With GFN1-xTB (tight binding), we obtain for B4PN3 (space group P-43m, no. 215) a volume of 7.4 Å^3/atom.

Calculations on the platinum palladium cobalt silicide PtPdCo2Si4 (space group Pm, no. 6) (-2% uniaxial strain along [010]) with DFT-PBE yield a DOS at E_F of 0.292 states/eV per atom, an E(ε) − E(0) of 1.962 meV/atom and a uniaxial stress (tension positive) of -1.934 GPa.

Calculations on Bi2SbS3 (space group P-3m1, no. 164) (at 2 GPa) with PBE+D3(BJ) (remark: doubtful) yield a DOS at E_F of 0.494 states/eV per atom.

With DFT (LDA), we obtain for GeTa2C2Sn (space group P3m1) (+1% biaxial strain in the (0001) plane) an a of 3.392 Å, a unit-cell parameter c of 9.977 Å, a ρ of 9.644 g cm⁻³, a mean nearest-neighbour (NN) spacing of 2.158 Å, a minimum first-shell coordination distance d_min of C of 2.028 Å and a longest center-to-vertex distance in the C coordination polyhedron of 2.127 Å.

Calculations on AuCrO2 (space group R-3m) with DFT-r2SCAN (remark: not the ground state) yield a lowest optical phonon frequency at Γ (imaginary shown as negative) of 114.9 1/cm.

With DFT-r2SCAN, we obtain for NbMoCN (space group P3m1) a density of states N(E) averaged over approximately E_F ± 0.2 eV of 0.294 states/eV per atom.

With HSE06@PBE, we obtain for the calcium palladium oxide Ca4PdO6 (space group R-3c, no. 167) a calculated E_g of 3.58 eV.

With DFT-r2SCAN, we obtain for the strontium hafnium titanium oxide Sr2HfTiO6 (space group Pmm2, no. 25) (remark: doubtful) a hole conductivity effective mass (directional harmonic mean) of 1.286 m_e.

Calculations on Ca4ZnO5 (space group I4/mmm) (+3% uniaxial strain along [001], other dimensions held) with DFT-PBE yield a mean nearest-neighbour (NN) spacing of 2.302 Å, a minimum first-shell coordination distance d_min of O of 2.233 Å and a longest center-to-vertex distance in the O coordination polyhedron of 2.563 Å.

With r2SCAN+rVV10, we obtain for Cd3SeTe2 (space group Imm2, no. 44) (+1.5% biaxial strain in the (010) plane) a calculated direct gap E_g,dir of 0.927 eV.

Calculations on TiSn3S3Se5 (space group P3m1, no. 156) with MACE-MPA-0+D3(BJ) (machine-learned potential) yield a polycrystalline shear modulus in the Voigt-Reuss-Hill approximation of 18.61 GPa, a Young's modulus (Voigt–Reuss–Hill average) of 46.61 GPa, an elastic stiffness coefficient c11 of 108.2 GPa, an elastic stiffness coefficient c12 of 37.67 GPa, an elastic stiffness coefficient c13 of 8.04 GPa and an elastic stiffness coefficient c33 of 28.41 GPa.

Calculations on Cu (space group Fm-3m, no. 225) with rVV10 yield a DOS at E_F of 0.308 states/eV per atom, a mean carrier speed at the Fermi energy of 10.92 10⁵ m/s, a polycrystalline shear modulus in the Voigt-Reuss-Hill approximation of 48.17 GPa, a Young's modulus (Voigt–Reuss–Hill average) of 129.3 GPa, an elastic stiffness coefficient c11 of 170.0 GPa and an elastic stiffness coefficient c12 of 120.7 GPa. Measurements on it find a shear modulus of 45 GPa (291 K), a Young's modulus of 120 GPa (293 K, soft), a C11 of 170 GPa (fcc) and a C12 of 122 GPa (fcc).

Calculations on WMoSe4 (space group Pmn21) with DFT (LDA) yield a volume of 19.8 Å^3/atom.

With rev-vdW-DF2, we obtain for BAs (space group P63/mmc, no. 194) (+3% uniaxial strain along [11-20]) an E(ε) − E(0) of 14.89 meV/atom and a uniaxial stress (tension positive) of 8.526 GPa.

Calculations on intermetallic CdAl (space group R-3m, no. 166) with PET-MAD-S 1.6 (machine-learned potential) yield a polycrystalline shear modulus in the Voigt-Reuss-Hill approximation of 21.41 GPa, a Young's modulus (Voigt–Reuss–Hill average) of 58.57 GPa, an energy relative to the Fd-3m phase of -105.0 meV/atom, an isotropic Poisson ratio (VRH) of 0.368, an isotropic aggregate V_P of 4.091 km s⁻¹ and a transverse acoustic velocity v_T in polycrystalline form of 1.872 km s⁻¹.

Calculations on ZrTiSi2O8 (space group Pm, no. 6) with DFT-PBEsol (remark: doubtful) yield an average electron effective mass of 2.47 m_e.

Calculations on wurtzite BP (space group P63mc) (-0.5% biaxial strain in the (0001) plane) with SCAN yield a hole conductivity effective mass (directional harmonic mean) of 0.357 m_e, an E(ε) − E(0) of 0.955 meV/atom and an average in-plane stress (σ_xx + σ_yy)/2 (tensile > 0) of -2.550 GPa.

Calculations on the iridium platinum oxide IrPtO4 (space group Cmmm, no. 65) (-2% uniaxial strain along [100]) with MACE-MPA-0 (machine-learned potential) yield an E(ε) − E(0) of 4.189 meV/atom and a uniaxial stress (tension positive) of -6.162 GPa.

With DFT (LDA), we obtain for antifluorite Na2Te (remark: doubtful: it includes the strain energy of another functional's geometry) an energy relative to the P63/mmc phase of -51.79 meV/atom.

Calculations on ordered Si0.5Sn0.5 (space group Cm, no. 8) with PET-OMAD-S (machine-learned potential) yield a volume of 26.7 Å^3/atom.

Calculations on intermetallic Fe3Co2 (space group I4/mmm, no. 139) (+2.25% biaxial strain in the (001) plane) with revPBE yield a calculated E_g of 0.00 eV.

With LAK, we obtain for SnGeTi4O12 (space group C2) (remark: doubtful: it includes the strain energy of another functional's geometry) a ΔH_f of -2.74 eV/atom.

With rev-vdW-DF2, we obtain for Ge4SSe2Te (space group Pm, no. 6) (+1% biaxial strain in the (001) plane) a calculated direct gap E_g,dir of 0.693 eV.

With revPBE, we obtain for Zr3N4 (space group Fd-3m) a volume of 13.8 Å^3/atom. In experiments on Zr3N4 (I-43d), the volume is 10.94 Å³/atom (diffraction).

With MACE-MPA-0 (machine-learned potential), we obtain for intermetallic LuYCu6 (space group R-3m, no. 166) a bulk modulus B of 79 GPa.

Calculations on the niobium phosphide NbP (space group F-43m, no. 216) with DFT-PBE yield a ΔH_f of -0.09 eV/atom.

Calculations on intermetallic Ag3CuIn4 (space group Pmm2, no. 25) (+0.75% biaxial strain in the (001) plane) with DFT-r2SCAN yield a density of states N(E) averaged over approximately E_F ± 0.2 eV of 0.329 states/eV per atom, an E(ε) − E(0) of 0.639 meV/atom and an average in-plane stress (σ_xx + σ_yy)/2 (tensile > 0) of 0.441 GPa.

Calculations on layered LiCoO2 (space group R-3m, no. 166) (-1% biaxial strain in the (11-20) plane) with GLLB-SC yield an average electron effective mass of 1.77 m_e.

With DFT-r2SCAN, we obtain for MgLaTiO4 (space group I4mm) a ρ of 5.275 g cm⁻³, a mean nearest-neighbour (NN) spacing of 1.924 Å, an a of 3.843 Å, a unit-cell parameter c of 11.72 Å and an average distance from the Ti site to its 9 nearest neighbors of 2.506 Å.

With SevenNet-0 (machine-learned potential), we obtain for Pb2ZrSnO6 (space group R3m) (remark: without LO-TO splitting) a highest Γ-point phonon frequency of 736 1/cm.

With DFT-PBE, we obtain for intermetallic Ba2Ni5Ga4 (space group Cmce, no. 64) a volume of 18.4 Å^3/atom.

With DFT (LDA), we obtain for ordered OsGe0.25Si0.75 (space group R3, no. 146) (remark: doubtful) an average electron effective mass of 1.30 m_e.